| compound | symmetry | system | method | result | experiment |
|---|---|---|---|---|---|
| Heusler LiIrGa₂ | - | +3% (001) biaxial strain | DFT (r2SCAN) | volume 13.9 Å^3/atom | unstrained LiIrGa2 (Fm-3m): volume 13.53 Å³/atom (diffraction) |
| YSc₆InN₈ | No. 12 | - | DFT-PBEsol | formation energy per atom -2.01 eV per atom | - |
| HfZrSiGe | No. 6 | -1% (001) biaxial strain | PET-MAD-S 1.6 (machine-learned potential) | E_strain 2.611 meV atom⁻¹; mean in-plane normal stress in the tension-positive convention -2.344 GPa | - |
| Fe₂Pt₃Ni₃ | No. 99 | +2% [001] uniaxial strain | AM05 | electronic DOS in a window of about ±0.2 eV centered on the Fermi energy 0.868 states/eV per atom; spin polarisation in the vicinity of the Fermi level -58.15 %; maximum local spin moment 2.998 Bohr magnetons | - |